{"compound": "GaAlAsSb", "space_group": "Pmm2", "system": "Se dopant on a Sb site, 25% Se", "method": "DFT-PBEsol", "lattice constant a [Å]": 4.152, "lattice constant b [Å]": 4.134, "lattice constant c [Å]": 5.930, "mean distance from the doped site to its 4 nearest neighbours [Å]": 2.588, "change in volume per atom [%]": -1.321}
{"compound": "Th3Rh3AlGa2", "space_group": "Amm2", "method": "r2SCAN+rVV10", "density of states within about 0.4 eV of the Fermi level [states/eV per atom]": 0.604}
{"compound": "WMo2Si6", "space_group": "C222", "system": "(0 0 1) surface, 13.2 Å film", "method": "DFT-PBEsol", "work function [eV]": 4.28}
{"compound": "Al2PAs", "space_group": "Cm", "system": "(0 1 0) surface, 7.9 Å film", "method": "PBE+D3", "remark": "doubtful: it includes the strain energy of another functional's geometry", "surface energy [J/m²]": 1.01}
{"compound": "lanthanum hexaboride", "space_group": "Pm-3m", "system": "Al dopant on a B site, 1 in 24", "method": "DFT-PBEsol", "substitution energy [eV]": 3.76}
{"compound": "La2BiO2", "space_group": "I4/mmm", "method": "DFT (r2SCAN)", "density of states within about 0.4 eV of the Fermi level [states/eV per atom]": 0.155}
{"compound": "bcc tantalum metal", "method": "DFT-PBEsol", "density of states within about 0.2 eV of the Fermi level [states/eV per atom]": 1.355, "mean Fermi velocity [10⁵ m/s]": 5.895}
{"compound": "matlockite (PbFCl)", "system": "under -1.5% of biaxial strain in the (001) plane", "experimental value": "unstrained PbFCl (P4/nmm): band gap = 5.2 eV (single crystal, reflection spectroscopy)", "method": "optB86b-vdW", "calculated widest gap near the Fermi level [eV]": 3.397, "calculated gap between filled and empty levels [eV]": 3.397}
{"compound": "MgSn2Br6", "space_group": "P-31m", "system": "neutral antisite Mg on the Sn sublattice, 27-atom cell, from the pure elements", "method": "SevenNet-l3i5+D3(BJ) (machine-learned potential)", "defect formation energy [eV]": -1.90}
{"compound": "fcc palladium", "system": "(3 1 1) surface, 10.5 Å film", "experimental value": "Pd (Fm-3m): work function = 5.12 eV (given as chemical potential of solid metal)", "method": "optB88-vdW", "work function [eV]": 5.23}
{"compound": "Ta6GeSi", "space_group": "Pm-3", "system": "Al substituting for Si, 1 in 4", "method": "MACE-MPA-0 (machine-learned potential)", "substitution energy [eV]": 0.48}
{"compound": "ScZr3Si4", "space_group": "Imm2", "system": "(1 0 0) surface, 5.7 Å film", "method": "DFT (LDA)", "density of states within about 0.2 eV of the Fermi level [states/eV per atom]": 0.757}